Calculated properties

Within DFT (PBEsol), Mn₂ZnAl (P4/mmm) ([001] axis strained by +1.6%, remaining dimensions unchanged) is found to have a mean distance to the nearest neighbour of 2.607 Å, a shortest distance from Mn to its first shell of neighbours of 2.606 Å and a longest distance from Mn to its first shell of neighbours of 2.706 Å.
CdZn₂S₃ (P3m1) (+2.4% (0001) biaxial strain, out-of-plane dimension fixed) was studied in DFT (PBEsol), where its calculated smallest direct gap equals 1.194 eV.
Within r2SCANh, cubic BaTiO₃ ([111] axis strained uniaxially by +2%) is found to have a calculated band gap of 2.7 eV. Experiment gives unstrained BaTiO3 (Pm-3m) a band gap of 3.41 eV (thermal gap from high-temperature equilibrium conductivity (above 600 C), conductivity minimum vs PO2).
Within HSE06@PBE, MgPbO₃ (R3c) (under 5 GPa pressure) is found to have a calculated smallest direct gap of 2.225 eV.
Within DFT (PBEsol), TiVGe4 (F222) is found to have a longest distance from V to its first shell of neighbours of 2.832 Å.
Sr₂NbAuO₆ (Fm3̄m) was studied in MACE-MPA-0 (machine-learned potential), where its formation energy equals -2.2 eV per atom.
Within DFT (r2SCAN), a 2D sheet of NbTe₂ is found to have a density of states within about 0.2 eV of the Fermi level of 0.990 states/eV per atom.
Within GFN1-xTB (tight binding), a 2D sheet of MoSSe is found to have a calculated smallest direct gap of 1.366 eV.
Within MEAM (force field), hcp Mg (P63/mmc) (at 0.5 GPa) is found to have a volume of 23 Å³ per atom. When Mg (P63/mmc) at ambient pressure is measured, the volume is 23.24 Å³/atom (diffraction).
Within SevenNet-l3i5 (machine-learned potential), ordered Ge₀.₁Si₀.₉ (I4̄m2) ([100] axis strained by +1.6%, remaining dimensions unchanged) is found to have an energy relative to the unstrained cell of 2.552 meV/atom and a uniaxial stress, positive in tension of 2.440 GPa.
Within PET-MAD-S 1.6+D3(BJ) (machine-learned potential), ordered Cd₀.₅Zn₀.₅F₂ (Cmmm) (remark: without LO-TO splitting) is found to have a highest zone-center phonon of 507 cm⁻¹.
L10 TiGa (+2.4% biaxial strain parallel to (001)) was studied in DFT (PBEsol), where its volume equals 15 Å³ per atom.
ordered Sc₀.₈Al₀.₂N (C2/m) was studied in DFT (PBE), where its volume equals 11 Å³ per atom.
BaCrSb₂ (I4/mmm) (under 4.5 GPa pressure) was studied in WC, where its density of states within about 0.2 eV of the Fermi level equals 0.671 states/eV per atom and its largest spin moment on one atom equals 3.309 μB.
Al₂O₃ (R3m) (-2% biaxial strain parallel to (0001)) was studied in DFT (PBE) (remark: without LO-TO splitting), where its highest zone-center phonon equals 904 cm⁻¹. In the lab, unstrained Al2O3 (corundum, R-3c) shows a highest zone-centre phonon of 751 cm⁻¹ (ceramic, Raman backscattering).
Within RPBE+SOC, a 2D sheet of WMo₂S₆ (isotropic in-plane strain of +1.2%) is found to have an electron affinity of 4.4 eV.